{"compound": "Al2 Pd5", "space_group": "No. 15", "method": "WC", "remark": "doubtful: it includes the strain energy of another functional's geometry", "enthalpy of formation [eV/atom]": -0.69}
{"compound": "C2H8NO2P", "space_group": "No. 14", "method": "rVV10", "directionally averaged hole effective mass (harmonic mean) [m₀]": 2.016}
{"compound": "Al2 Fe1 Mn3 Zn2", "space_group": "No. 69", "method": "hybrid DFT (HSE06)", "remark": "doubtful", "average volume per atom [Å³ per atom]": 15.0}
{"compound": "Ba2 Bi1 Ca2 S1 Sb1", "space_group": "No. 107", "method": "DFT (r2SCAN)", "average electron effective mass [m₀]": 0.24}
{"compound": "Ni5 Pt2 Ru2", "space_group": "No. 12", "system": "lattice fixed to that of Fe2Pt2Ni5", "method": "DFT-PBEsol", "D(E) averaged from about 0.2 eV below to about 0.2 eV above E_F [states/eV per atom]": 1.598, "degree of spin polarisation around E_F [%]": -8.79, "highest spin moment of any atom [Bohr magnetons]": 0.272}
{"compound": "As3 Ga7 P2 Sb2", "space_group": "No. 8", "system": "at p = 0.5 GPa", "method": "DFT (r2SCAN)", "energy at which optical absorption first reaches 10 per micrometre [eV]": 2.103, "power reflection coefficient at 589 nm [%]": 38.72, "refractive index at 589 nm": 4.239, "optical extinction coefficient at a wavelength of 589 nm": 0.470, "refractive index at 193 nm": 1.212, "optical extinction coefficient at a wavelength of 193 nm": 2.665}
{"compound": "O4 Pb3", "space_group": "No. 55", "experiment": "O4 Pb3 (P42/mbc): volume 18.20 Å³/atom (293 K, diffraction)", "method": "hybrid DFT (HSE06)", "average volume per atom [Å³ per atom]": 17.5}
{"compound": "Br1 Cd1 Cl2 Rb1", "space_group": "No. 123", "system": "+2% axial strain in the [001] direction", "method": "DFT (LDA)", "average electron effective mass [m₀]": 0.19}